tetragonal ordered HgSe₀.₄Te₀.₆ (space group I4̄m2), on the lattice of Cd5Se2Te3 by PBEsol => mean distance to the nearest neighbour 2.721 Å, mean distance from the Hg site to its 4 nearest neighbours 2.743 Å
tetragonal PbAl₂HfO₆ (space group P4/mmm) by MACE-MPA-0 (machine-learned potential) => volume 10.5 Å³ per atom
tetragonal Fe₄CoPdNi₂ (space group P4/mmm) by EAM (force field) (remark: doubtful: it relaxed to a cell whose proportions differ from the given one's by over 8%) => volume 11.9 Å³ per atom
monoclinic ordered NiGe₀.₅Si₀.₅ (space group P2₁) by PBEsol => density of states within about 0.2 eV of the Fermi level 0.390 states/eV per atom
TiCuNiAl (space group P4mm) by PBEsol => volume 12.9 Å³ per atom
cubic BaSrTi₂O₆ (space group Fm3̄m), +1% uniaxial strain along [110], other dimensions held by r2SCAN => mean distance to the nearest neighbour 2.147 Å, shortest distance from O to its first shell of neighbours 1.979 Å, longest distance from O to its first shell of neighbours 1.989 Å
orthorhombic ordered Ge₀.₂₅Si₀.₇₅O₂ (space group Immm), +6.75% shear strain between [010] and [100] by rigid-ion Morse (force field) => energy relative to the unstrained cell 21.84 meV/atom, shear stress 12.16 GPa
B2 MgAg, -0.75% biaxial strain in the (111) plane by vdW-DF-C09 => volume 17.6 Å³ per atom [expt.: unstrained MgAg (Pm-3m): volume 18.16 Å³/atom (diffraction)]
K2NiF4-type Sr₂RuO₄, -2.4% biaxial strain in the (001) plane by SevenNet-l3i5 (machine-learned potential) => energy relative to the unstrained cell 9.980 meV/atom, mean in-plane stress, positive in tension -5.257 GPa
monoclinic HfMoO₅ (space group Pm), +3% uniaxial strain along [100], other dimensions held by PET-OMAD-S+D3(BJ) (machine-learned potential) => energy relative to the unstrained cell 7.857 meV/atom, uniaxial stress, positive in tension 5.924 GPa
cubic W (space group Im3̄m), -1.5% biaxial strain in the (110) plane by PBEsol => density 19.77 g/cm³, mean distance to the nearest neighbour 2.692 Å, shortest distance from W to its first shell of neighbours 2.692 Å, longest distance from W to its first shell of neighbours 2.744 Å, strain normal to the (110) plane 1.350 % [expt.: unstrained W (bcc, Im-3m): density 19.3 g/cm³ (wire)]
TaMn2 (space group P63/mmc) by PBE (remark: doubtful: it includes the strain energy of another functional's geometry) => formation energy -0.16 eV per atom [expt.: formation enthalpy -43 kJ/mol (give or take 0.026, by direct synthesis calorimetry)]
rhombohedral CaMgGe₂Si₂ (space group R3m), -4.5% uniaxial strain along [1-100] by PET-MAD-S 1.6 (machine-learned potential) => volume 20.8 Å³ per atom
delta-TiH₂ (space group Fm3̄m), -1.5% biaxial strain in the (110) plane by PET-OMat-S (machine-learned potential) => volume 7.2 Å³ per atom [expt.: unstrained TiH2 (Fm-3m): volume 7.25 Å³/atom (diffraction)]
WS2 (space group P63/mmc), -2% biaxial strain in the (0001) plane by PBE+D3(BJ) => volume 16.9 Å³ per atom [expt.: unstrained WS2 (P63/mmc): volume 17.68 Å³/atom (diffraction)]
orthorhombic Ga₄PAs₂Sb (space group Amm2) by PBE (remark: without LO-TO splitting) => highest zone-center phonon frequency 317 cm⁻¹